Calculated properties

DFT (PBEsol) predicts that SrCaVO4 (No. 107) has a mean density of states in a window of roughly ±0.2 eV centred on E_F of 0.301 states/eV per atom, a spin polarization ratio near the Fermi energy of 81.64 % and a largest local spin magnetic moment μ_spin of 0.713 μB. revPBE predicts that TiBiSc2O6 (R3) has a net spin moment of 0.08 μ_B/atom. BLYP predicts that RhCu3 (No. 67) has a mean density of states in a window of roughly ±0.2 eV centred on E_F of 0.765 states/eV per atom. PET-OMat-S (machine-learned potential) gives SiO2 (silicon dioxide) (No. 181) (+1.2% [1-100] uniaxial strain) a strain energy of 0.816 meV atom⁻¹ and a uniaxial tensile stress (negative in compression) of 1.554 GPa. r2SCAN meta-GGA gives In4Ga3P3Sb4 (No. 8) (external pressure of 1.5 GPa) a cell length a of 18.66 Å, a unit-cell parameter b of 4.273 Å, a unit cell dimension c of 10.43 Å, a theoretical density of 5.392 g/cm^3, an average nearest-neighbor distance ⟨d_NN⟩ of 2.526 Å and an average distance from the P site to its 4 nearest neighbors of 2.521 Å. PBE+D3 predicts that trigonal tellurium (No. 152) (+1% [1-100] uniaxial strain) has a strain energy of 0.300 meV atom⁻¹ and a uniaxial tensile stress (negative in compression) of 0.224 GPa. DFT (PBEsol) predicts that Al2PN (No. 115) (remark: doubtful) has a mean density of states in a window of roughly ±0.2 eV centred on E_F of 0.086 states/eV per atom. MACE-MPA-0 (machine-learned potential) gives CoNiCu (No. 8) a VRH shear modulus G of 69.41 GPa, a Young's modulus E in the Hill approximation of 182.6 GPa, an isotropic Poisson ratio (VRH) of 0.315, a longitudinal wave velocity of the polycrystalline aggregate of 5.374 km s⁻¹, a transverse elastic wave velocity in the polycrystal of 2.790 km s⁻¹ and a Θ_D (elastic) of 415.0 K. HSE06@PBE gives Pb2BiTaO6 (No. 25) a calculated smallest valence-to-conduction band gap at the same k-point of 2.600 eV. DFT (PBEsol) gives Ge6Sn2Se7Te (No. 6) an average distance from the Ge site to its 6 nearest neighbors of 2.850 Å. DFT (PBEsol) gives ZrO2 (zirconium oxide) (No. 137) (+3.6% isotropic strain within the (001) plane) (remark: without LO-TO splitting) a highest optical phonon frequency at Γ of 618 cm-1. In the lab, unstrained ZrO2 (tetragonal, P42/nmc) shows a highest zone-centre phonon of 648 cm⁻¹ (powder, Raman spectroscopy). rev-vdW-DF2 predicts that BN (boron nitride) (No. 187) (+0.5% [11-20] uniaxial strain) has a unit cell dimension c of 6.478 Å, a theoretical density of 2.322 g/cm^3, an average nearest-neighbor distance ⟨d_NN⟩ of 1.450 Å, a shortest bond length from N to its first coordination sphere of 1.450 Å, a maximum distance from N to its first-shell neighbors of 1.454 Å and a mean transverse normal strain of -0.059 %. In experiments on unstrained BN (phase not stated), the density is 2.27 g/cm³ (theoretical density). In experiments on unstrained BN (α, hexagonal, P-6m2), a = 2.504, c = 6.661 Å. rSCAN predicts that a two-dimensional structure of MoO2Br2 (molybdenum dibromide dioxide) (-0.5% in-plane biaxial strain) has a CBM depth below vacuum of 5.84 eV. WC gives BaTiO3 (barium titanium oxide) (No. 20) (+1% [001] uniaxial strain) an effective mass of electrons of 0.84 m_0. Measurements on unstrained BaTiO3 (P4mm) find an electron mass of 6.5 m_e. DFT (PBEsol) predicts that 15R-silicon carbide (+1.5% isotropic strain within the (0001) plane) has a cell length a of 3.128 Å, a unit cell dimension c of 37.67 Å, a theoretical density of 3.128 g/cm^3, an average nearest-neighbor distance ⟨d_NN⟩ of 1.895 Å, a shortest bond length from Si to its first coordination sphere of 1.892 Å and a maximum distance from Si to its first-shell neighbors of 1.910 Å. When unstrained SiC (15R, R3m) is measured, a = 3.07 Å (298 K) and the density is 3.21 g/cm³. PBE+U gives CaHgFeF6 (No. 163) a largest local spin magnetic moment μ_spin of 4.420 μB.